First-principles data

Calculations on klockmannite CuSe (space group P6$_{3}$/mmc, #194) with optB88-vdW yield an a-axis length of 4.034 Å and a length of lattice vector c of 17.529 Å. In the lab, CuSe (P63/mmc) shows a = 3.938, c = 17.25 Å (diffraction).
Calculations on NaSi$_{3}$BO$_{8}$ (space group P$\bar{1}$, #2) with vdW-DF3-opt2 yield a theoretical band gap of 5.17 eV.
Calculations on CdCl$_{2}$ (space group R$\bar{3}$m, #166) (r2SCAN+rVV10 optimized structure) with CAM-B3LYP yield a theoretical direct band gap of 8.01 eV. When it is measured, the band gap is 6.4 eV (single crystal, near-normal-incidence reflectance).
With r2SCANh, we obtain for YCl$_{3}$ (space group C2/m, #12) an a-axis length of 6.932 Å, a unit cell dimension b of 11.966 Å, a length of lattice vector c of 6.587 Å and a unit-cell angle β of 109.86 deg. Experimentally, it has a = 6.92, b = 11.94, c = 6.44 Å (diffraction, on the paper's own axes).
With PBE+D3, we obtain for GdNi (space group Cmcm, #63) an a-axis length of 3.674 Å, a unit cell dimension b of 10.138 Å and a length of lattice vector c of 4.207 Å. When GdNi (Cmcm) is measured, a = 3.778, b = 10.334, c = 4.238 Å (295 K, on the paper's own axes).
Calculations on orthorhombic YF3 (space group Pnma) with B3LYP yield a formation enthalpy of -4.49 eV/atom. In the lab, it shows a formation enthalpy of -1718.8 kJ/mol (298 K).
With HSE, we obtain for tetragonal perovskite BaTiO$_{3}$ an a-axis length of 3.949 Å and a length of lattice vector c of 4.144 Å. As measured, it has a = 3.98, c = 4.01 Å (tetragonal perovskite, 298 K).
Calculations on Rb$_{2}$Zn$_{3}$(SeO$_{3}$)$_{4}$ (space group P2$_{1}$/c, #14) with r²SCAN yield an a-axis length of 14.110 Å, a unit cell dimension b of 7.082 Å, a length of lattice vector c of 14.855 Å and a unit-cell angle β of 94.82 deg.
Calculations on Ti$_{3}$SiC$_{2}$ (space group P6$_{3}$/mmc, #194) with r2SCAN+D4 yield an elastic tensor component C$_{33}$ of 380 GPa, an elastic tensor component C$_{44}$ of 162 GPa and an elastic tensor component C$_{66}$ of 148 GPa.
With r2SCAN+rVV10, we obtain for gray As (space group R-3m) a cell volume per atom of 21.9 Å³ per atom. In experiments on As (R-3m), the volume is 21.53 Å³/atom (diffraction).
With r2SCAN+D4, we obtain for matlockite-type BaClF a cell volume per atom of 23.2 Å³ per atom. In the lab, it shows a volume of 23.56 Å³/atom (diffraction).
Calculations on weissbergite (TlSbS2) (space group P-1) with rVV10 yield a cell volume per atom of 28.0 Å³ per atom. As measured, it has a volume of 26.66 Å³/atom (diffraction).